Relaxed structures from a DFT study of Be on La's site in LaAlO3 (R-3c)

They can include metastable forms and reference structures, such as a clean host or a free molecule. Learned potentials proposed many of the starting structures, and made any amorphous part.

A periodic cell (Al16BeLa15O48, charge -1), relaxed in r2SCAN with forces of up to 0.15 eV/Å left:
80
Lattice="-5.3688 3.0997 8.7405 -5.3688 -3.0997 -8.7405 0 -6.1993 8.7405" pbc="T T T"
Al -5.354 -3.103 -8.695
Al -5.375 -6.157 -4.384
Be -5.721 -2.274 -4.443
O -4.368 -2.274 -3.646
O -6.811 -2.54 -3.304
O -5.33 -4.762 -3.138
Al -5.366 -3.151 -2.161
O -3.848 -3.685 -1.225
O -5.401 -1.509 -1.213
La -5.369 -6.225 -1.088
La -8.075 -1.563 -1.067
La -2.649 -1.519 -1.056
O -6.559 -3.933 -0.94
Al -8.054 -4.657 0.015
Al -5.357 0.001 0.004
O -5.282 -7.679 0.966
O -4.193 -5.24 0.984
O -6.782 -0.749 0.972
O -1.463 -0.697 0.994
O -8.033 -3.127 1.111
La -5.374 -3.088 1.126
O -2.598 -3.106 1.091
O -9.42 -0.879 1.054
O -4.128 -0.918 1.115
O -6.872 -5.572 1.278
Al -5.318 -6.26 2.196
Al -8.088 -1.524 2.187
Al -2.647 -1.533 2.208
O -3.762 -6.8 3.079
La -2.646 -4.643 3.241
O -6.607 -2.275 3.19
O -7.934 0.017 3.225
O -5.434 -4.718 3.348
La -8.065 -4.59 3.276
O -3.947 -2.458 3.322
O -1.301 -2.288 3.256
La -5.394 -0.007 3.259
O -2.888 -0.006 3.27
O -6.381 -7.334 3.438
O -9.265 -2.426 3.357
Al -2.726 -7.756 4.303
Al -5.381 -3.083 4.373
Al -2.73 1.532 4.353
O -7.897 -6.229 5.449
O -1.455 -3.863 5.38
O -6.815 -3.752 5.417
La -2.668 -1.609 5.407
La -8.112 -1.527 5.405
O -5.33 -1.504 5.421
O -4.179 0.936 5.39
O -2.756 -6.236 5.484
La -5.34 -6.035 5.545
O -9.491 -4.019 5.487
O -4.135 -3.9 5.577
O -6.944 0.673 5.587
Al -8.054 -4.64 6.55
Al -2.678 -4.646 6.576
Al -5.383 0.002 6.557
O -3.868 -0.684 7.519
O -1.239 -5.376 7.559
O -6.591 -5.278 7.607
O -8.159 -3.079 7.628
O -9.279 -5.544 7.658
O -3.917 -5.467 7.749
O -2.664 -3.091 7.658
La -5.37 -3.048 7.695
O -6.553 -0.9 7.747
O -5.427 1.532 7.653
Al -8.05 -1.541 8.729
O -4.182 -2.225 9.709
La -8.09 -4.712 9.845
O -5.301 -4.682 9.892
La -2.622 -4.7 9.873
O -6.863 -2.483 9.907
La -5.366 0.101 9.907
Al -5.353 -3.095 10.925
O -3.806 -3.708 11.918
O -5.4 -1.523 11.973
O -6.512 -3.935 12.18
La -5.396 -3.074 14.218

A periodic cell (Al16BeLa15O48, charge +1), relaxed in r2SCAN:
80
Lattice="-5.3688 3.0997 8.7405 -5.3688 -3.0997 -8.7405 0 -6.1993 8.7405" pbc="T T T"
O -3.991 -3.002 -4.695
Be -5.657 -3.741 -4.517
Al -7.975 -1.595 -4.444
O -6.553 -2.658 -3.625
O -4.016 -2.306 -3.346
O -5.148 -4.697 -3.216
Al -5.404 -3.131 -2.134
O -5.553 -1.491 -1.268
O -6.742 -3.927 -1.198
La -5.376 -6.222 -1.088
La -8.09 -1.55 -1.1
O -4.014 -3.678 -0.994
La -2.61 -1.504 -1.028
Al -5.336 -9.277 0.058
O -6.668 -5.54 0.943
O -1.411 -0.737 0.945
O -5.176 -7.704 1.043
O -4.076 -0.982 0.967
O -9.345 -0.918 1.014
O -3.993 -5.336 1.107
O -7.809 -3.165 1.076
La -5.304 -3.131 1.093
O -2.453 -3.132 1.234
O -6.778 -0.623 1.181
Al -8.043 -1.712 2.077
Al -5.348 -6.229 2.176
Al -2.591 -1.459 2.194
O -2.901 0.136 3.08
O -6.765 -6.861 3.219
La -8.036 -4.707 3.247
O -5.509 -4.512 3.154
O -9.271 -2.505 3.222
La -5.282 0.042 3.217
La -2.713 -4.613 3.256
O -3.92 -2.332 3.302
O -6.7 -2.045 3.347
O -3.975 -6.683 3.399
O -1.12 -1.843 3.429
Al -10.691 -3.13 4.345
Al -2.656 -7.586 4.371
Al -5.361 -3.075 4.357
O -6.753 0.603 5.236
La -5.393 -6.165 5.402
O -9.408 -4.072 5.37
O -4.047 -4.024 5.369
O -6.732 -3.853 5.432
O -1.372 -3.759 5.432
O -2.463 -6.234 5.535
La -8.003 -1.613 5.469
O -5.25 -1.621 5.548
La -2.747 -1.587 5.486
O -3.947 0.745 5.48
O -7.849 -6.339 5.557
Al -8.03 -4.672 6.539
Al -2.669 -4.646 6.54
Al -5.366 -0.014 6.534
O -5.464 1.6 7.525
O -9.343 -5.502 7.613
O -3.984 -5.511 7.593
O -8.205 -3.054 7.565
O -2.847 -3.064 7.574
O -6.732 -0.771 7.596
O -6.676 -5.257 7.726
O -1.283 -5.258 7.682
La -5.341 -3.113 7.664
O -4.044 -0.663 7.751
Al -5.349 -6.178 8.716
Al -2.671 -1.564 8.721
Al -8.022 -1.527 8.733
La -8.094 -4.605 9.741
O -6.678 -2.468 9.682
La -2.589 -4.637 9.823
La -5.353 0.041 9.841
O -5.126 -4.677 9.856
O -3.995 -2.252 9.89
Al -5.362 -3.104 10.89
O -6.785 -4.069 11.85
O -5.612 -1.488 11.921
O -4.089 -3.707 12.167
La -5.304 -3.1 14.236

A periodic cell (Al16BeLa15O48, atomic moments summing to 0.9 μB), relaxed in r2SCAN with forces of up to 0.19 eV/Å left:
80
Lattice="-5.3688 3.0997 8.7405 -5.3688 -3.0997 -8.7405 0 -6.1993 8.7405" pbc="T T T"
Be -5.903 -3.812 -4.456
Al -2.701 -1.559 -4.384
O -6.566 -2.626 -3.656
O -5.107 -4.61 -3.33
O -3.933 -2.225 -3.136
Al -5.324 -3.074 -2.171
O -6.741 -3.932 -1.252
O -5.622 -1.499 -1.215
La -5.356 -6.188 -1.094
La -8.092 -1.541 -1.076
La -2.653 -1.523 -1.078
O -4.06 -3.727 -0.945
Al -5.369 -9.284 0.036
Al -8.051 -4.639 -0.007
O -6.668 -5.482 0.949
O -5.237 -7.704 1.031
O -4.076 -0.984 0.966
O -9.384 -0.89 0.989
O -1.418 -0.72 0.988
O -3.988 -5.375 1.137
O -7.863 -3.095 1.077
La -5.36 -3.1 1.112
O -6.727 -0.676 1.124
O -2.456 -3.145 1.244
Al -5.368 -6.228 2.172
Al -8.085 -1.538 2.191
Al -2.643 -1.471 2.188
O -2.962 0.13 3.095
O -6.79 -6.895 3.184
O -5.477 -4.598 3.205
O -9.311 -2.508 3.219
La -5.36 0.041 3.235
O -4.011 -6.831 3.35
La -8.022 -4.661 3.261
La -2.721 -4.678 3.266
O -3.952 -2.356 3.298
O -6.659 -2.199 3.321
O -8.135 0.002 3.272
O -1.206 -1.865 3.445
Al -10.691 -3.123 4.345
Al -2.646 1.518 4.297
Al -5.37 -3.112 4.366
La -5.353 -6.258 5.398
O -9.421 -4.059 5.369
O -4.052 -4.001 5.394
La -8.002 -1.517 5.423
O -6.646 0.695 5.351
O -2.494 -6.19 5.458
O -6.735 -3.84 5.458
O -1.358 -3.714 5.475
O -5.275 -1.602 5.533
La -2.833 -1.612 5.532
O -3.932 0.753 5.505
O -7.827 -6.323 5.552
Al -2.686 -4.65 6.541
Al -8.038 -4.655 6.551
Al -5.367 0.008 6.56
O -8.224 -3.029 7.546
O -9.369 -5.477 7.611
O -4.012 -5.53 7.583
O -2.87 -3.081 7.616
O -6.75 -0.772 7.6
O -5.465 1.599 7.573
O -1.305 -5.277 7.66
La -5.395 -3.122 7.681
O -4.058 -0.679 7.744
O -6.697 -5.244 7.753
Al -5.37 -6.193 8.72
Al -8.041 -1.542 8.745
O -6.688 -2.478 9.69
La -2.606 -4.646 9.828
La -8.111 -4.679 9.858
O -5.133 -4.683 9.878
O -3.998 -2.236 9.919
La -5.354 0.066 9.857
Al -5.371 -3.084 10.915
O -6.734 -3.935 11.926
O -5.63 -1.456 11.932
O -4.082 -3.69 12.178
La -5.359 -3.124 14.21

A periodic cell (Al40BeLa39O120, charge -1), relaxed in r2SCAN:
200
Lattice="-2.6844 -4.6495 13.1107 8.0532 7.7492 8.7405 -13.4219 1.5498 4.3702" pbc="T T T"
O 1.577 2.523 3.126
O -2.923 0 3.257
O -1.016 1.954 3.412
Be -0.327 0.848 4.282
Al -2.715 1.529 4.349
Al -13.409 1.545 4.402
Al -8.04 1.542 4.353
O 1.007 0.867 5.125
O -1.423 0.548 5.4
O -9.459 0.855 5.381
O -4.115 0.936 5.442
O -2.486 3.077 5.444
O -6.795 0.626 5.474
O -7.926 3.077 5.472
La -5.385 3.099 5.466
O 2.712 3.059 5.484
La 0.03 3.269 5.535
Al -10.766 0.022 6.548
Al -5.359 -0.007 6.546
Al 0.001 -0.048 6.563
Al 2.699 4.659 6.553
O -0.109 1.583 7.548
O -9.289 -0.684 7.591
O -3.921 -0.631 7.615
La -8.082 1.535 7.627
O -5.499 1.543 7.645
O -10.671 1.559 7.595
O -6.573 4.021 7.586
O -1.231 4.039 7.623
O 4.121 3.988 7.6
O -6.605 -0.924 7.663
O -1.235 -0.857 7.705
La -2.69 1.538 7.65
O -3.902 3.714 7.672
O -9.23 3.774 7.745
O 1.437 3.79 7.692
La 5.392 6.197 7.653
Al -2.686 -1.55 8.725
Al -10.776 3.083 8.666
Al -5.38 3.091 8.731
Al 0 3.104 8.737
O 6.591 7.055 9.727
O -1.446 -2.469 9.834
O -4.132 -2.213 9.776
La -10.792 0.003 9.751
O -7.934 0.017 9.804
La -5.379 -0.013 9.825
O -2.573 -0.008 9.838
La -0.013 -0.004 9.841
O 1.229 2.167 9.838
O -1.459 2.437 9.755
O -6.866 2.475 9.77
La -8.071 4.65 9.816
O -5.233 4.636 9.824
La -2.69 4.652 9.828
La 2.703 4.668 9.838
O -1.422 6.824 9.818
O 3.935 6.828 9.835
O 1.258 7.084 9.785
O -9.612 2.192 9.922
O -4.153 2.168 9.871
O 0.129 4.628 9.855
O -13.307 -0.107 9.958
Al -8.074 1.545 10.915
Al -2.689 1.538 10.925
Al -5.366 6.192 10.924
Al -0.002 6.194 10.917
Al 5.409 6.216 10.933
O -6.581 0.911 11.949
O -11.925 0.984 11.924
O -3.928 -3.769 11.957
La -8.043 -1.551 12.009
O -5.473 -1.554 12.018
La -2.678 -1.578 12.015
O -10.884 -1.537 11.995
O -0.138 -1.547 11.991
O 1.454 0.624 12.04
O -1.215 0.928 11.957
La -10.706 3.134 12.042
O -8.178 3.095 12.013
La -5.373 3.113 12.021
O -2.81 3.1 11.994
La -0.004 3.109 12.015
O 2.527 3.094 12.002
O -6.615 5.292 12.033
O -1.255 5.309 12.037
O 4.091 5.282 12.014
O -3.929 5.547 11.979
O 1.426 5.555 11.996
O -5.496 7.748 11.987
La -2.69 7.745 12.019
La 2.676 7.725 12.003
O -0.111 7.763 11.969
O -9.256 0.622 12.069
O -3.896 0.622 12.093
Al -10.73 0.005 13.083
Al -5.369 -0.018 13.118
Al -0.002 -0.01 13.098
Al -2.696 4.65 13.103
Al 2.679 4.645 13.101
Al -8.039 4.654 13.104
O -2.546 -3.031 14.071
O -12.198 -0.62 14.129
O -6.845 -0.624 14.133
O -1.482 -0.588 14.138
La 5.394 6.147 14.133
O -4.043 8.376 14.114
La -5.311 -3.172 14.211
O -7.906 -3.109 14.21
O -9.515 -0.934 14.232
O -10.598 1.543 14.194
La -8.056 1.549 14.194
O -5.244 1.539 14.205
La -2.685 1.546 14.194
O 0.157 1.548 14.186
La 2.692 1.544 14.184
O -6.816 3.729 14.222
O -1.43 3.732 14.205
O 3.938 3.729 14.202
O -9.506 4.003 14.157
O -4.125 3.992 14.16
O 1.252 4.011 14.178
O -7.935 6.187 14.19
O -2.558 6.175 14.208
La -0.025 6.208 14.201
O 2.846 6.194 14.195
O -4.178 -0.957 14.338
La -5.365 6.294 14.261
Al -13.418 -1.551 15.275
Al -8.031 -1.552 15.278
Al -2.637 -1.613 15.296
Al -10.738 3.093 15.289
Al -5.365 3.111 15.281
Al 0.005 3.096 15.284
O -11.95 -2.177 16.328
O -6.518 -2.152 16.322
O 5.25 4.669 16.345
O -14.658 -2.464 16.368
O -9.25 -2.452 16.433
O -2.824 -0.055 16.43
La -10.734 -0.007 16.376
O -8.169 0.001 16.366
La -5.367 0.045 16.38
La 0.027 -0.001 16.351
O -6.608 2.204 16.422
O -1.25 2.171 16.383
O -3.928 2.435 16.352
O -9.291 2.462 16.351
O 1.437 2.454 16.357
O -5.477 4.643 16.372
O -0.132 4.628 16.393
La 2.694 4.645 16.372
La -8.026 4.67 16.369
La -2.688 4.661 16.372
O -3.907 6.818 16.409
O -6.692 7.005 16.384
Al -8.054 1.544 17.47
Al 2.689 1.547 17.466
Al -2.677 1.565 17.467
Al -5.37 6.238 17.46
Al -0.005 6.195 17.471
O -9.504 0.883 18.507
O 1.251 0.859 18.512
O -6.797 5.487 18.537
O -1.437 5.567 18.542
La -13.469 -1.618 18.581
O -12.2 0.614 18.602
O -6.805 0.612 18.587
O -1.418 0.694 18.605
O -4.106 0.913 18.556
O -7.93 3.063 18.593
La -5.372 3.127 18.562
O -2.532 3.106 18.557
La 0.008 3.095 18.56
O 2.793 3.085 18.568
O -4.111 5.269 18.567
O 1.243 5.303 18.603
Al -2.68 4.663 19.644
Al -10.736 -0.008 19.655
Al -5.368 0.001 19.662
Al -8.052 4.638 19.66
Al 2.687 4.643 19.66
O -10.837 1.569 20.715
O -5.518 1.55 20.742
O -0.105 1.567 20.732
O -6.62 4.002 20.741
O -1.247 4.012 20.733
La -5.375 6.179 20.742
La -8.054 1.556 20.755
La -2.669 1.589 20.773
O -3.932 3.745 20.762
O -9.299 3.767 20.784
O 1.446 3.754 20.782
Al -5.369 3.094 21.842
Al 0.02 3.103 21.843
O -9.483 2.184 22.944
O -6.798 2.442 22.909
O -5.211 4.639 22.933
La -2.681 4.651 22.932
La -8.052 4.64 22.96

A periodic cell (Al40BeLa39O120, charge +1), relaxed in r2SCAN:
200
Lattice="-2.6844 -4.6495 13.1107 8.0532 7.7492 8.7405 -13.4219 1.5498 4.3702" pbc="T T T"
Al -0.001 0.012 0.064
O -2.965 0.098 3.142
La -5.373 0.027 3.248
O 1.435 2.604 3.356
Be -0.332 -0.642 4.232
Al -2.639 1.507 4.311
Al -8.075 1.568 4.378
O -1.243 0.413 5.156
O -6.747 0.652 5.407
O 1.29 0.823 5.362
La -5.35 3.084 5.433
La -0.059 3.136 5.383
O -4.003 0.805 5.488
O -7.847 3.1 5.452
O -9.494 0.985 5.619
O -2.497 2.974 5.563
O 2.896 3.065 5.561
Al -5.37 -0.007 6.551
Al -0.06 -0.038 6.615
Al -2.691 4.633 6.552
Al 2.68 4.667 6.568
O -0.17 1.603 7.457
O -9.425 3.631 7.533
O -6.701 -0.841 7.63
O -1.355 -0.846 7.621
La -7.985 1.552 7.631
O -5.498 1.582 7.593
O -4.001 3.796 7.636
O 1.407 3.77 7.642
O -4.022 -0.655 7.706
O -9.409 -0.506 7.721
La -2.744 1.562 7.673
O -6.71 4.005 7.707
O -1.302 4.043 7.697
O 4.093 4.083 7.74
La 5.381 6.238 7.666
O -12.121 1.635 8.408
Al -2.714 -1.553 8.746
Al -8.073 -1.533 8.735
Al -5.384 3.107 8.739
Al -0.004 3.106 8.704
Al -10.72 3.266 8.759
O -9.528 2.109 9.642
O 6.594 7.049 9.721
O -1.395 -2.461 9.767
O -4.096 -2.225 9.84
La -10.734 -0.064 9.849
La -5.383 -0.007 9.844
O 1.266 2.139 9.752
O -4.084 2.188 9.769
O -6.782 2.412 9.832
O -1.395 2.402 9.796
La -2.692 4.648 9.83
O 0.175 4.626 9.85
La 2.686 4.672 9.834
O -1.415 6.822 9.795
O 3.94 6.768 9.777
O -13.246 -0.054 9.907
O -7.904 -0.036 9.882
O -2.546 -0.022 9.857
La -0.029 -0.014 9.865
O -5.238 4.628 9.866
La -8.007 4.687 9.861
O 1.257 7.116 9.853
Al -8.082 1.545 10.901
Al -2.701 1.548 10.912
Al 2.665 1.541 10.922
Al -5.363 6.206 10.935
Al -0.012 6.196 10.921
Al 5.424 6.273 10.949
O -8.27 3.152 11.914
O -3.981 -3.734 12.027
La -8.049 -1.553 12.031
La -2.724 -1.553 12.027
O -10.947 -1.516 11.964
O -5.554 -1.514 11.969
O -0.179 -1.532 11.985
O -9.389 0.701 11.977
O -4.011 0.694 11.981
O 1.371 0.676 11.992
O -1.305 0.923 12.043
La -5.376 3.104 12.03
O -2.858 3.118 11.959
La -0.013 3.096 11.999
O 2.519 3.132 11.954
O -6.661 5.334 12.024
O -1.268 5.271 11.98
O -3.96 5.572 12.037
O 1.42 5.585 12.035
O -5.487 7.771 11.996
La -2.718 7.766 11.979
O -6.697 0.939 12.074
O -12.067 0.966 12.072
La -10.715 3.12 12.095
O 4.158 5.329 12.074
O -0.228 7.752 12.051
Al -10.758 0.005 13.102
Al -5.383 0.009 13.104
Al -0.012 0.007 13.106
Al -2.683 4.633 13.085
Al 2.68 4.64 13.1
Al -8.045 4.668 13.126
O -2.535 -3.038 14.141
O -9.445 -0.928 14.119
O -4.07 -0.88 14.124
O -6.793 3.681 14.12
O -1.414 3.7 14.144
La -10.747 -3.095 14.197
O -7.859 -3.123 14.236
La -5.292 -3.11 14.233
O -12.138 -0.672 14.215
O -6.763 -0.664 14.225
O -1.391 -0.655 14.205
O -10.575 1.521 14.233
La -8.058 1.53 14.202
O -5.206 1.538 14.234
La -2.702 1.525 14.187
O 0.157 1.53 14.229
La 2.671 1.533 14.207
O 3.938 3.705 14.175
O -9.468 3.969 14.185
O -4.098 4.007 14.203
O 1.263 3.975 14.176
O -2.447 6.153 14.168
La 0.054 6.182 14.165
O 2.796 6.157 14.249
La 5.268 6.156 14.229
La -5.376 6.274 14.222
O -4.005 8.399 14.173
O -7.823 6.153 14.356
Al -2.69 7.595 15.196
Al -13.44 -1.552 15.285
Al -8.062 -1.554 15.287
Al -2.689 -1.572 15.302
Al -5.395 3.119 15.276
Al -0.015 3.115 15.273
O -9.389 -2.441 16.327
O -8.263 0.028 16.342
O -2.848 0.082 16.311
O -5.62 4.733 16.3
O -0.182 4.721 16.314
O -14.728 -2.429 16.358
O -4.058 -2.261 16.367
O -12.065 -2.19 16.442
La -10.751 -0.007 16.388
La -5.369 -0.012 16.353
La -0.028 0.075 16.361
O -6.686 2.238 16.368
O -1.298 2.261 16.388
O -9.373 2.473 16.438
O -4.008 2.514 16.446
O 1.381 2.482 16.413
La -8.097 4.609 16.39
La -2.683 4.601 16.375
La 2.659 4.645 16.405
O 5.186 4.661 16.353
O -3.899 6.769 16.352
O -6.716 -2.15 16.49
O -6.493 7.461 16.537
Al -8.065 1.539 17.476
Al 2.666 1.547 17.485
Al -2.697 1.556 17.475
Al -5.358 6.173 17.464
La -13.509 -1.51 18.511
O -12.127 0.634 18.512
O -6.754 0.59 18.498
O -1.404 0.605 18.514
O -4.116 5.235 18.523
O 1.274 5.277 18.514
O -6.809 5.547 18.531
O -4.086 0.832 18.558
O -9.445 0.893 18.607
O 1.269 0.891 18.583
O -7.888 3.063 18.605
La -5.389 3.071 18.566
O -2.532 3.055 18.623
La -0.007 3.103 18.588
O 2.834 3.085 18.583
O -1.42 5.513 18.556
Al -10.757 -0.019 19.645
Al -8.073 4.634 19.66
Al -2.704 4.635 19.664
Al 2.671 4.65 19.665
O -5.545 1.58 20.696
O -0.213 1.596 20.715
O -9.357 3.734 20.741
O 1.381 3.768 20.735
O -10.948 1.527 20.753
La -8.067 1.541 20.752
La -2.698 1.548 20.76
O -3.983 3.768 20.754
O -6.663 4.031 20.776
O -1.299 4.053 20.805
La -5.403 6.165 20.768
Al -5.382 3.095 21.836
Al -0.003 3.11 21.853
O -9.456 2.189 22.918
O -6.777 2.428 22.929
La -8.074 4.649 22.968
O -5.218 4.631 22.958

A periodic cell (Al16BeLa15O48, charge +1), relaxed in HSE06:
80
Lattice="-5.3688 3.0997 8.7405 -5.3688 -3.0997 -8.7405 0 -6.1993 8.7405" pbc="T T T"
O -4.019 -2.991 -4.664
Be -5.657 -3.748 -4.502
Al -7.974 -1.597 -4.445
O -6.565 -2.682 -3.617
O -4.025 -2.298 -3.363
O -5.127 -4.698 -3.215
Al -5.405 -3.131 -2.128
O -5.584 -1.492 -1.267
O -6.726 -3.956 -1.195
La -5.377 -6.219 -1.089
La -8.093 -1.551 -1.1
O -4 -3.647 -0.992
La -2.614 -1.498 -1.023
Al -8.037 -4.662 -0.017
Al -5.335 -9.277 0.057
O -6.68 -5.56 0.944
O -5.15 -7.699 1.036
O -4.09 -0.994 0.971
O -9.357 -0.945 1.005
O -1.419 -0.713 0.95
O -4.002 -5.307 1.11
O -7.777 -3.161 1.074
La -5.298 -3.128 1.097
O -2.425 -3.125 1.232
O -6.794 -0.592 1.189
Al -8.04 -1.714 2.074
Al -5.346 -6.231 2.177
Al -2.588 -1.455 2.197
O -2.918 0.134 3.085
O -6.754 -6.883 3.216
La -8.03 -4.712 3.249
O -5.527 -4.51 3.156
O -9.262 -2.528 3.215
La -5.292 0.042 3.214
La -2.717 -4.606 3.258
O -3.907 -2.349 3.304
O -3.963 -6.665 3.399
O -6.695 -2.026 3.351
O -1.109 -1.83 3.437
Al -10.693 -3.133 4.343
Al -2.65 -7.58 4.368
Al -5.362 -3.075 4.358
O -6.767 0.588 5.235
La -5.395 -6.167 5.399
O -9.419 -4.094 5.364
O -4.059 -4.043 5.37
O -6.743 -3.833 5.435
O -1.383 -3.738 5.436
O -2.438 -6.233 5.528
La -8.005 -1.609 5.465
O -5.228 -1.621 5.547
La -2.748 -1.594 5.491
O -3.957 0.764 5.48
O -7.829 -6.337 5.552
Al -8.032 -4.67 6.537
Al -2.67 -4.648 6.539
Al -5.364 -0.016 6.534
O -5.495 1.597 7.523
O -9.335 -5.528 7.603
O -3.975 -5.539 7.583
O -8.237 -3.055 7.565
O -2.872 -3.068 7.581
O -6.721 -0.796 7.592
O -6.663 -5.236 7.724
O -1.272 -5.24 7.678
La -5.346 -3.104 7.664
O -4.029 -0.64 7.751
Al -5.348 -6.178 8.716
Al -8.022 -1.526 8.729
La -8.089 -4.601 9.733
O -6.691 -2.489 9.681
O -5.097 -4.671 9.848
La -2.583 -4.639 9.821
La -5.345 0.033 9.848
O -4.006 -2.221 9.896
Al -5.362 -3.101 10.887
O -6.781 -4.095 11.839
O -5.639 -1.49 11.923
O -4.083 -3.695 12.161
La -5.298 -3.111 14.233

A periodic cell (Al16BeLa15O48, charge -1), relaxed in HSE06:
80
Lattice="-5.3688 3.0997 8.7405 -5.3688 -3.0997 -8.7405 0 -6.1993 8.7405" pbc="T T T"
Al -5.352 -3.103 -8.695
Al -5.376 -6.155 -4.384
Be -5.726 -2.259 -4.427
O -4.382 -2.25 -3.639
O -6.822 -2.558 -3.303
O -5.303 -4.763 -3.136
Al -5.365 -3.153 -2.156
O -3.834 -3.666 -1.23
O -5.433 -1.511 -1.208
La -5.363 -6.223 -1.086
La -8.074 -1.559 -1.069
La -2.643 -1.52 -1.053
O -6.545 -3.961 -0.939
Al -8.054 -4.656 0.016
Al -5.356 0.002 0.005
O -5.261 -7.676 0.962
O -4.206 -5.219 0.983
O -9.424 -0.907 1.039
O -6.797 -0.721 0.97
O -1.479 -0.682 0.983
O -7.996 -3.126 1.112
La -5.376 -3.084 1.125
O -2.576 -3.106 1.089
O -4.143 -0.935 1.12
O -6.883 -5.597 1.279
Al -5.316 -6.262 2.196
Al -8.088 -1.522 2.187
Al -2.646 -1.534 2.208
O -3.752 -6.786 3.077
La -2.638 -4.637 3.233
O -6.594 -2.259 3.186
O -7.945 0.016 3.226
La -8.059 -4.594 3.276
O -3.934 -2.482 3.324
O -1.298 -2.287 3.252
La -5.402 -0.011 3.263
O -2.908 -0.005 3.269
O -6.373 -7.347 3.445
O -5.458 -4.725 3.353
O -9.255 -2.447 3.353
Al -2.726 -7.758 4.3
Al -5.38 -3.084 4.372
Al -2.734 1.533 4.355
O -7.874 -6.228 5.45
O -1.469 -3.839 5.381
O -6.829 -3.733 5.411
La -2.675 -1.614 5.399
La -8.119 -1.53 5.407
O -5.3 -1.503 5.421
O -4.193 0.957 5.388
O -2.732 -6.235 5.481
O -9.505 -4.039 5.488
La -5.343 -6.031 5.553
O -4.147 -3.913 5.583
O -6.958 0.655 5.589
Al -8.056 -4.638 6.55
Al -2.678 -4.647 6.575
Al -5.381 0.002 6.558
O -3.853 -0.661 7.518
O -1.224 -5.354 7.555
O -6.575 -5.254 7.604
O -8.182 -3.078 7.627
O -5.453 1.534 7.649
O -9.264 -5.565 7.659
O -3.902 -5.495 7.748
O -2.693 -3.092 7.661
La -5.362 -3.047 7.698
O -6.541 -0.92 7.748
Al -8.05 -1.542 8.729
O -4.198 -2.192 9.712
La -8.1 -4.713 9.843
O -5.27 -4.678 9.888
La -2.631 -4.703 9.876
O -6.875 -2.504 9.908
La -5.371 0.101 9.907
Al -5.352 -3.094 10.925
O -3.79 -3.695 11.911
O -5.423 -1.529 11.98
O -6.497 -3.957 12.18
La -5.402 -3.072 14.217

A periodic cell (Al16BeLa15O48, net moment 1 μB), relaxed in HSE06:
80
Lattice="-5.3688 3.0997 8.7405 -5.3688 -3.0997 -8.7405 0 -6.1993 8.7405" pbc="T T T"
Al -5.359 -3.106 -8.694
Be -5.725 -2.243 -4.425
Al -2.737 -1.574 -4.438
O -4.381 -2.258 -3.636
O -6.822 -2.576 -3.317
O -5.286 -4.775 -3.134
Al -5.365 -3.153 -2.159
O -3.84 -3.651 -1.194
O -5.445 -1.503 -1.223
La -5.36 -6.23 -1.065
La -8.064 -1.545 -1.075
La -2.652 -1.509 -1.074
O -6.558 -3.956 -0.946
Al -5.364 -0.007 0.007
O -5.275 -7.688 0.968
O -4.194 -5.237 0.986
O -9.436 -0.932 1.036
O -6.807 -0.738 0.963
O -1.497 -0.686 0.971
O -7.994 -3.148 1.134
La -5.397 -3.108 1.117
O -4.159 -0.972 1.103
O -2.518 -3.128 1.17
O -6.875 -5.6 1.267
Al -5.325 -6.278 2.195
Al -8.09 -1.529 2.19
Al -2.711 -1.505 2.157
O -3.769 -6.812 3.08
La -2.685 -4.722 3.23
O -6.564 -2.255 3.188
O -7.942 0.015 3.218
O -2.902 0.012 3.232
O -5.438 -4.72 3.338
La -8.037 -4.6 3.282
O -1.229 -2.155 3.261
La -5.417 -0.001 3.264
O -3.861 -2.479 3.358
O -9.244 -2.447 3.377
O -6.381 -7.331 3.454
Al -10.686 -3.1 4.404
Al -5.367 -3.091 4.376
Al -2.736 1.531 4.355
O -1.493 -3.809 5.315
O -6.834 -3.756 5.398
La -8.1 -1.534 5.422
O -5.306 -1.521 5.443
O -4.189 0.922 5.381
O -7.879 -6.251 5.477
O -2.738 -6.242 5.484
O -9.515 -4.081 5.481
La -2.716 -1.602 5.46
La -5.355 -6.034 5.567
O -4.155 -3.924 5.586
O -6.952 0.649 5.577
Al -8.062 -4.648 6.552
Al -2.684 -4.641 6.563
Al -5.391 -0.001 6.555
O -1.225 -5.334 7.535
O -6.584 -5.249 7.618
O -8.189 -3.064 7.597
O -2.693 -3.078 7.637
O -3.876 -0.649 7.554
O -5.463 1.549 7.625
O -9.267 -5.557 7.676
La -5.379 -3.066 7.695
O -3.905 -5.49 7.756
O -6.552 -0.907 7.754
Al -8.045 -1.55 8.737
Al -2.683 -1.564 8.76
O -4.19 -2.225 9.709
La -8.104 -4.736 9.833
La -5.328 0.056 9.829
O -5.266 -4.704 9.913
La -2.644 -4.687 9.866
O -6.873 -2.539 9.882
Al -5.364 -3.096 10.921
O -3.813 -3.667 11.94
O -5.481 -1.459 11.929
O -6.512 -3.933 12.185
La -5.4 -3.109 14.231
